DFT (LDA) gives Heusler LiRhGa2 a volume of 13.1 Å^3/atom. Experiment gives LiRhGa2 (Fm-3m) a volume of 13.55 Å³/atom (diffraction).
DFT (LDA) gives tetragonal TiTaCu2 (P4/mmm) (on the lattice of TiTaRu2) a net magnetization of 0.05 μB per atom.